First-principles data

According to PET-OMAD-S (machine-learned potential), the indium gallium aluminum nitride In<sub>3</sub>Ga<sub>4</sub>AlN<sub>8</sub> (Pm) (remark: without LO-TO splitting) has a highest optical phonon frequency at Γ of 754 cm-1. According to SOGGA, RhLiSi<sub>2</sub>O<sub>6</sub> (R3) has an electron effective mass m* of 2.19 mₑ. According to r2SCAN, the Y-Sc-Ni compound Y<sub>2</sub>ScNi<sub>9</sub> (R-3m) has a ρ of 7.543 g/cm³, a mean nearest-neighbour distance of 2.503 Å, a cell length a of 4.872 Å, a length of lattice vector c of 24.13 Å and a mean distance between the Ni site and its first-shell neighbors of 2.435 Å. As measured, SnZnCu2Se4 (I-4) has a formation enthalpy of -392 kJ/mol (calorimetry of direct synthesis from the elements). At the PBEsol level, wurtzite-stannite SnZnCu<sub>2</sub>Se<sub>4</sub> shows a heat of formation of -0.36 eV atom⁻¹. At the WC level, the niobium vanadium nitride NbVN<sub>2</sub> (Fdd2) (remark: doubtful: it includes the strain energy of another functional's geometry) shows a heat of formation of -1.31 eV atom⁻¹. At the HSE06 level, Zn<sub>5</sub>BeSe<sub>2</sub>Te<sub>4</sub> (P3m1) shows an electron effective mass m* of 0.16 mₑ. At the MACE-MPA-0 (machine-learned potential) level, La<sub>4</sub>GeZrO<sub>10</sub> (Amm2) shows a lowest q = 0 optical phonon frequency ν<sub>opt</sub> (minus sign if imaginary) of -206.7 cm-1. At the r2SCAN level, zeta′-SnAu<sub>5</sub> (remark: doubtful: two programs disagree under PBEsol) shows a refractive index n (λ = 193 nm) of 1.492. At the rev-vdW-DF2 level, W<sub>3</sub>NbS<sub>5</sub>Te<sub>3</sub> (P3m1) (biaxially strained by +1.5% in the (0001) plane) shows an atomic volume of 21.3 A^3/atom. At the r2SCAN level, Ag<sub>3</sub>PSe<sub>4</sub> (Pmn2<sub>1</sub>) (biaxially strained by -1.5% in the (001) plane) shows a hole effective mass (harmonic mean over directions) of 0.984 mₑ, an energy relative to the unstrained structure of 2.759 meV/atom and an average in-plane stress (tensile positive) of -1.171 GPa. According to r2SCAN, the barium strontium titanium oxide Ba<sub>2</sub>Sr<sub>4</sub>TiO<sub>8</sub> (I4/mmm) has a cell length a of 7.241 Å, a length of lattice vector c of 10.34 Å, a ρ of 4.905 g/cm³ and a mean nearest-neighbour distance of 2.322 Å. According to HSE06, CdAgCuSiSe<sub>2</sub>Te<sub>2</sub> (Ama2) has a computed E<sub>g</sub> of 1.02 eV. At the r2SCAN level, Ba2BiPO6 (Fm-3m) shows an electron effective mass m* of 0.42 mₑ. At the PBEsol level, the zinc copper selenide Zn<sub>3</sub>CuSe<sub>4</sub> (P-43m) shows an atomic volume of 21.7 A^3/atom. At the HSEsol level, the lithium magnesium zinc nitride Li<sub>2</sub>MgZnN<sub>2</sub> (R3m) shows a computed minimum direct energy gap of 2.608 eV and a hole effective mass (harmonic mean over directions) of 0.494 mₑ. At the r2SCAN level, Cs4MgCdSi2 (C2/m) shows an electron effective mass m* of 0.45 mₑ. At the HSE06 level, WRh4Al3 (I4/mmm) shows a DOS near E<sub>F</sub> (about ±0.2 eV) of 0.546 states/eV per atom. At the PBEsol level, the cesium tantalum vanadium nitride Cs<sub>4</sub>TaV<sub>3</sub>N<sub>8</sub> (P-4m2) shows a heat of formation of -0.91 eV atom⁻¹. At the DSH level, C<sub>10</sub>H<sub>8</sub>As<sub>3</sub>O<sub>6</sub>Nb (C2) shows a computed E<sub>g</sub> of 3.68 eV. At the r2SCAN level, the V-Zn-Al compound V<sub>5</sub>Zn<sub>2</sub>Al (I4/mmm) shows a ρ of 6.341 g/cm³, a mean nearest-neighbour distance of 2.544 Å, a cell length a of 3.598 Å, a length of lattice vector c of 16.69 Å and a mean bond length between the V site and its 12 nearest neighbours of 2.684 Å. At the PET-OMat-S (machine-learned potential) level, Ge5S4Se (I4/m) shows a lowest q = 0 optical phonon frequency ν<sub>opt</sub> (minus sign if imaginary) of -128.4 cm-1. According to rSCAN, the molybdenum cobalt iridium germanide MoCoIrGe (F-43m) has an atomic volume of 13.3 A^3/atom. At the HSE06+D3 level, Sb2Ga2SSe5 (Cm) shows an atomic volume of 24.5 A^3/atom. At the PBEsol+DMFT level, the Co-Pd-Ni-Cu compound CoPd<sub>4</sub>Ni<sub>2</sub>Cu (P4mm) (biaxially strained by -1% in the (001) plane) shows a computed E<sub>g</sub> of 0.00 eV. According to HSE06, In<sub>2</sub>B<sub>2</sub>PAsSb<sub>2</sub> (Amm2) has a computed E<sub>g</sub> of 0.00 eV. At the HSE06 level, the yttrium cobalt germanide YCoGe<sub>2</sub> (Cmcm) shows a heat of formation of -0.57 eV atom⁻¹. According to PBEsol, the cesium silver carbide CsAgC<sub>2</sub> (P4<sub>2</sub>/mmc) has an elastic constant C<sub>33</sub> of 12.85 GPa, an elastic constant C<sub>44</sub> of 2.14 GPa and a Poisson's ratio (Hill) of 0.304. According to r2SCAN+D3(BJ), AgC<sub>4</sub>N<sub>3</sub> (Ima2) (biaxially strained by +1.6% in the (010) plane) has an atomic volume of 14.9 A^3/atom. At the r2SCAN-L level, La2Ir3Pd4 (Fmmm) shows a computed E<sub>g</sub> of 0.00 eV. At the r2SCAN level, the cadmium zinc oxide CdZn<sub>4</sub>O<sub>5</sub> (I4/mmm) (biaxially strained by -1% in the (001) plane) shows a computed E<sub>g</sub> of 0.39 eV. According to PBEsol, the Sr-Zn compound Sr<sub>4</sub>Zn (I4/mmm) (biaxially strained by +2.4% in the (100) plane) has an atomic volume of 43.6 A^3/atom. At the MACE-MPA-0 (machine-learned potential) level, Ti<sub>3</sub>HfSi<sub>2</sub>C<sub>6</sub> (P3m1) (+1.6% uniaxial deformation along [11-20]) shows an energy relative to the unstrained structure of 1.377 meV/atom and a longitudinal stress in uniaxial tension (+) or compression (−) of 2.182 GPa.